formula	space group	expt.	functional	average volume per atom [A^3/atom]
Cr₂V₃B₆	Cmmm	-	r²SCAN	8
MnCu₂K₂Te₄	C2/m	-	r2SCAN+rVV10	27
GeBr₂ (germanium dibromide)	Cmce	GeBr2 (P21/c): volume 30.49 Å³/atom (diffraction)	r2SCAN+rVV10	30
Bi₂RhSr₆	P2₁/c	-	r2SCAN+rVV10	40
In₄I₃Cl₂	C2/m	-	r2SCAN+rVV10	34
Y6MgSe8	Fm-3m	-	r2SCAN+rVV10	25
Fe₃CeB₂	Cmmm	-	r²SCAN	12
Zr4Cu3P8	P-4m2	-	r²SCAN	16
Bi₂InPd₇Sb₂	C2/m	-	r²SCAN	21
Pt₆PdMg	P4/mmm	-	r²SCAN	15
K₃GdB₂O₆	Pnnm	-	r²SCAN	15
Tl₂KCl₄	C2/m	-	r2SCAN+rVV10	32
Pt₆Sm₂P₃	I4₁/amd	-	r²SCAN	18
WOCl3	P42/mnm	-	r2SCAN+U+rVV10	22
WAs₂ (tungsten diarsenide)	Cmc2₁	-	r²SCAN	17
Na3Ga3VO8	C2/m	-	r2SCAN+U	11
Ta₂RuO₇F	Cmmm	-	r²SCAN	12
Sn₂In₆CuCa₂	P4/mmm	-	r²SCAN	25
Rb2TlMn2F7	I4/mmm	-	r2SCAN+U	17
Cu₄ThSi₃	P4/mmm	-	r²SCAN	15
AlMn₆Si	P4/mmm	-	r²SCAN	13
K2BaMgSb2	Pmc21	-	r2SCAN+rVV10	35
Sn₃Ag₄MgSr₂	P4̄m2	-	r²SCAN	25
SnRbGeCl₅	C2/c	-	r2SCAN+rVV10	31
C₁₀H₁₄DyN₃O₁₀	P1̄	-	r2SCAN+rVV10	10
Au₃Pd₂Ca	P6/mmm	-	r²SCAN	20
NpBi₂Tl₃Se₆	C2/m	-	r2SCAN+rVV10	30
UInK₂Br₆	C2/m	-	r2SCAN+U	40
Ra2BiScO6	Fm-3m	-	r²SCAN	15
V₂CrBaO₈	P3̄m1	-	r2SCAN+U	15
Nb₃MnO₈	Cm	-	r2SCAN+U	14
C18H20CoN4O6	P-1	-	r2SCAN+rVV10	9